Calculated properties

* SnZnCuAgSe4 (#82): DFT (r2SCAN) D_calc 5.65 g/cc, signed distance to the hull of all other phases (positive above) 13 meV/atom, cohesive energy of the solid 3.14 eV/atom
* Al2TeSe (#187): r²SCAN+rVV10 D_calc 3.86 g/cc, signed distance to the hull of all other phases (positive above) 49 meV/atom, cohesive energy of the solid 3.77 eV/atom
* BaSi4O9 (#150): DFT (r2SCAN) κ-weighted median phonon MFP (r2SCAN, BTE, 300 K) 20.5 nm, 4-phonon to total scattering rate ratio for heat-carrying modes (phonon BTE, r2SCAN, 300 K) 5.0 %
* Ca4TeS3 (#160), (11-20) slab: r²SCAN+rVV10 ionisation energy 5.08 eV
* ZnCu2SiSe2S2 (#1): DFT (r2SCAN) bulk modulus B_0 79 GPa
* ThBC (#91): DFT (r2SCAN) calculated bandgap energy 0.00 eV
* silver gallium telluride AgGaTe2 (#122), temperature: 300, bands: hse06, carriers: electrons, doping: 19: derived from AMSET without the carriers' screening of phonons (r²SCAN's bands fitted to HSE06's, with spin-orbit coupling), and from the phonons' Boltzmann equation (r²SCAN+rVV10) ZT at optimal n-type doping (T = 300 K, calculated κ_L) 0.102
* Sn3HgSbAs (#11), (210) slab: r²SCAN+rVV10 workfunction 4.11 eV
* wolframite-type MgWO4 (P2/c), carriers: holes: PBEsol, with HSE06's band energies full-matrix-element hole mobility along the axis where it is largest 5 cm² V⁻¹ s⁻¹, hole weighted mobility μ_w (mobility × DOS mass^(3/2)) 54 cm² V⁻¹ s⁻¹, hole transport lifetime τ_tr 7 fs, absolute value of the Seebeck coefficient S at p = 10¹⁸ cm⁻³ (p-type, same model) 670 μV K⁻¹, hole density-of-states effective mass (HSE06 bands) 5.93 m_0
* lead copper oxide PbCu2O2 (#15): DFT (r2SCAN) formation enthalpy -0.79 eV/atom
* niobium iron boride Nb2FeB2 (#127): DFT (r2SCAN) formation enthalpy -0.67 eV/atom
* CuBSeS (#9), (010) slab: r²SCAN+rVV10 surface energy σ 0.46 J m-2
* intermetallic Mg2Pd2Ga (#15), (311) slab: DFT (r2SCAN) surface energy σ 1.14 J m-2
* mercury lead antimonide HgPb2Sb2 (#139): r²SCAN+rVV10 formation enthalpy 0.10 eV/atom
* HfAu (P4/mmm), (102) surface: DFT (r2SCAN) surface energy σ 1.72 J m-2
* calcium selenide CaSe (#194): hybrid DFT (HSE06) net magnetization 0.00 μB per atom
* yttrium telluride Y2Te3 (#70): r²SCAN+rVV10 V/N 34.6 Å3/atom
* intermetallic ScFeAl (#38): DFT (r2SCAN) V/N 16.2 Å3/atom
* SrHBr (#129): r²SCAN+rVV10 bulk modulus B_0 39 GPa
* antiperovskite SnCa3O: Boltzmann equation in r²SCAN relative coherence contribution to the lattice thermal conductivity at 300 K (BTE, r2SCAN) 3.77 %, ratio of maximum to minimum directional lattice thermal conductivity at 300 K from the Boltzmann transport equation with the r2SCAN functional 1.00, lowest directional κ_L at 300 K (r2SCAN, phonon BTE) 6.97 W/(m·K), average phonon linewidth-to-frequency ratio at 300 K from the Boltzmann transport equation with r2SCAN 1.46 %, average lattice thermal conductivity at 300 K (r2SCAN) 6.97 W/(m·K) [experiment: SnCa3O (Pm-3m): thermal conductivity = 1.7 W/(m K) (polycrystal, doped, 290 K, four-contact measurement)]
* palladium zinc phosphide Pd5ZnP (#123): DFT (r2SCAN) bulk modulus B_0 175 GPa
* Ba3SiO5 (#140): DD-r²SCANH with spin-orbit coupling DD-r²SCANH E_g(min. direct) − E_g(fundamental) 0.03 eV
* Na4SiO4 (P-1): DFT (r2SCAN) D_calc 2.69 g/cc, signed distance to the hull of all other phases (positive above) -71 meV/atom, cohesive energy of the solid 4.54 eV/atom [experiment: density = 2.65 g/cm³]
* Hg4TeS3 (Pmn21): r²SCAN+rVV10 formation enthalpy -0.18 eV/atom
* YPt5Al2 (I4/mmm): DFT (r2SCAN) V/N 15.8 Å3/atom
* Pd6Ca2As2P3 (#139): DFT (r2SCAN) formation enthalpy -0.75 eV/atom
* lanthanum molybdenum oxide LaMoO3 (#62), temperature: 300, grain: 20: r²SCAN+U r2SCAN+U BTE 4ph share of heat-carrying phonon scattering at T = 300 K 7.4 %, phonon mean free path at 50% cumulative lattice thermal conductivity at 300 K (BTE, r2SCAN+U) 49.7 nm
* SnZnCu2Te3S (#8): r²SCAN+rVV10 (remark: only rough, in a semimetal) intermediate-to-maximum principal plasma frequency ratio 0.73
* intermetallic Hf2MoAl3 (#194): DFT (r2SCAN) calculated bandgap energy 0.00 eV
* CsCl-type SmTe: hybrid DFT (HSE06) formation enthalpy -1.50 eV/atom
* barium magnesium selenide BaMg2Se3 (#63): r²SCAN+rVV10 lowest zone-centre optical mode frequency 49 1/cm, highest zone-centre vibrational frequency including the LO shift 364 1/cm
* Ho2O2S (#164), temperature: 300: hybrid DFT (HSE06) HSE06 BTE lattice thermal conductivity κ_L in the best-conducting direction at 300 K 16.52 W/(m·K), HSE06-BTE average κ_lat at 300 K with no isotope scattering 14.69 W/(m·K), 4ph share of the total scattering rate of heat-carrying phonons at 300 K (HSE06 phonon BTE) 4.4 %, mean free path above which phonons carry half of the heat at 300 K (Boltzmann transport, HSE06) 54.3 nm, κ_L along a at 300 K (HSE06, BTE) 16.52 W/(m·K), HSE06-BTE κ_l ∥ b at 300 K 16.52 W/(m·K)